Computed values

Calculations on CsInCrSe3 (No. 63) with r²SCAN+rVV10 yield a cell volume per atom of 31 Å^3/atom. With DFT (PBE), we obtain for BaPd2As2 (No. 123) a cell volume per atom of 22 Å^3/atom. Calculations on Ba2In (Pnma) with r2SCAN meta-GGA yield a cell volume per atom of 45 Å^3/atom. With r²SCAN+U, we obtain for Ni3O3(OH) (No. 12) a cell volume per atom of 9 Å^3/atom. With r²SCAN+rVV10, we obtain for Rb2TlTaS4 (No. 121) a cell volume per atom of 30 Å^3/atom. With DFT (PBE), we obtain for MnZn3 (No. 21) a cell volume per atom of 15 Å^3/atom. In the lab, MnZn3 (Pm-3m) shows a volume of 14.38 Å³/atom (diffraction). Calculations on Ca2CoWO6 (No. 14) with DFT (PBE) yield a cell volume per atom of 12 Å^3/atom. Measurements on it find a volume of 11.67 Å³/atom (diffraction). With r2SCAN meta-GGA, we obtain for NaCaN (P42/mmc) a cell volume per atom of 19 Å^3/atom.